Crystal & Symmetry & Case & Theory & Mean atomic volume [Å³ per atom] & experimental value \\
\hline
rhombohedral YAuS2 & R-3m, no. 166 & - & DFT (r2SCAN) & 27 & - \\
trigonal Zr3S3Se2Te & P3m1, no. 156 & - & r²SCAN+D3(BJ) & 25 & - \\
rhombohedral ordered SnS0.2Se0.6Te0.2 & R3m, no. 160 & +0.75% [0001] uniaxial strain & DFT (LDA) & 26 & - \\
monoclinic In3AlNSb3 & Cm, no. 8 & - & PET-OMat-S (machine-learned potential) & 26 & - \\
Sc4PSe3 & Pm-3m & +1% biaxial strain in the (111) plane & HSE03 & 20 & - \\
Pd4AuCu & P4/mmm & - & r²SCAN+rVV10 & 15 & - \\
Sr2Ta2O7 & Cmcm & at 15 GPa & r²SCAN+SOC & 13 & Sr2Ta2O7 (Cmc21) at ambient pressure: volume 13.84 Å³/atom (diffraction) \\
tetragonal LiZn2InO4 & I-42m, no. 121 & - & hybrid DFT (HSE06) & 12 & - \\
monoclinic YSc3Al2N6 & P2/m, no. 10 & - & SevenNet-0+D3(BJ) (machine-learned potential) & 11 & - \\
hexagonal Zr3PtCu2Al3 & P-62m, no. 189 & - & DFT (LDA) & 16 & - \\
trigonal LuInAl2O6 & P-3m1, no. 164 & - & hybrid DFT (HSE06) & 11 & - \\
rhombohedral PbSb2SnO6 & R3, no. 146 & - & DFT (PBEsol) & 19 & - \\
Ta3Nb3Pt2 & R32 & - & DFT (r2SCAN) & 17 & - \\
orthorhombic Ta4ZrNbW2Co4 & Amm2, no. 38 & (001) in-plane biaxial strain of +0.75% & DFT (r2SCAN) & 15 & - \\
orthorhombic V5Ni & Cmmm, no. 65 & - & DFT (r2SCAN) & 13 & - \\
tetragonal ordered Na0.5K0.5CdAs & P4mm, no. 99 & - & PET-OMAD-S (machine-learned potential) & 25 & - \\
tetragonal hafnium dioxide & - & (100) in-plane biaxial strain of -2.4% & SCAN+rVV10 & 11 & unstrained HfO2 (P21/c): volume 11.53 Å³/atom (diffraction) \\
tetragonal NbCo3Al2 & P4/mmm, no. 123 & - & PET-OMat-S (machine-learned potential) & 12 & - \\
hexagonal Rb2NaP & P6_3/mmc, no. 194 & (0001) in-plane biaxial strain of -1.5% & PET-OMAD-S (machine-learned potential) & 33 & - \\
hexagonal Ta2NiAl3 & P6_3/mmc, no. 194 & under an applied pressure of 10 GPa & SOGGA & 14 & - \\
tetragonal Sc2AsO2 & I4/mmm, no. 139 & - & DFT (r2SCAN) & 15 & - \\
MgCdZn5Se7 & R3m & - & MACE-MPA-0 (machine-learned potential) & 25 & - \\
monoclinic TiHf2NbC2 & Pm, no. 6 & - & hybrid DFT (HSE06) & 15 & - \\
tetragonal ordered Ca3Mg0.5Cd1.5In & I4mm, no. 107 & - & DFT (PBEsol) & 27 & - \\
orthorhombic ordered Hf0.5Ti0.5Ge2 & Amm2, no. 38 & (001) in-plane biaxial strain of -1.2% & HISS+SOC & 16 & - \\
monoclinic MgCd2SeTe2 & Cm, no. 8 & under an applied pressure of 4 GPa & DFT (r2SCAN) & 30 & - \\
tetragonal ZrZnIn2 & P4/mmm, no. 123 & under an applied pressure of 1.5 GPa & DFT (PBEsol) & 19 & - \\
Zr3AlC2 MAX phase & - & - & PET-OMat-S (machine-learned potential) & 16 & - \\
GeO2 & Ama2 & - & DFT (LDA) & 15 & GeO2 (P42/mnm): volume 9.26 Å³/atom (diffraction) \\
tetragonal PtZn3 & I4/mmm, no. 139 & - & PET-OMAD-S (machine-learned potential) & 14 & - \\
orthorhombic Sr2ZnBi2 & Cmc2_1, no. 36 & - & r²SCAN+D3(BJ)-ATM+SOC & 33 & - \\
trigonal ordered Cd0.75Hg0.25S0.5Te0.5 & P3m1, no. 156 & +1% [0001] uniaxial strain & N12 & 30 & - \\